Simulation summary

PET-MAD-S 1.6+D3(BJ) (machine-learned potential) predicts that WSTe (P63mc) has an average volume per atom of 21.2 Å^3/atom.

DFT (PBE) predicts that IrNiCu2Al4 (Cmmm) has a lattice parameter along the a axis of 5.936 angstrom, a b lattice parameter of 8.431 angstrom, a lattice parameter c of 4.207 angstrom, a mass per unit volume of 7.665 g/cm^3, an average nearest-neighbor distance of 2.561 angstrom and an average distance from Ir to its 14 nearest neighbors of 2.750 angstrom.

HSE06@PBE predicts that a sheet of WMoS4 (Cm) (1 layer) has a calculated smallest valence-to-conduction band gap at the same k-point of 2.356 eV. Experiment gives bulk Mo0.5W0.5S2 (alloy, 2H, P63/mmc) a smallest direct gap of 1.94 eV (80 K, reflectance spectroscopy).

r2SCAN meta-GGA gives WCrSi4(100) (C2/m) (thickness t = 11.5 Å) (remark: doubtful) an electronic density of states near the Fermi level (within about 0.2 eV) of 0.396 states/eV per atom.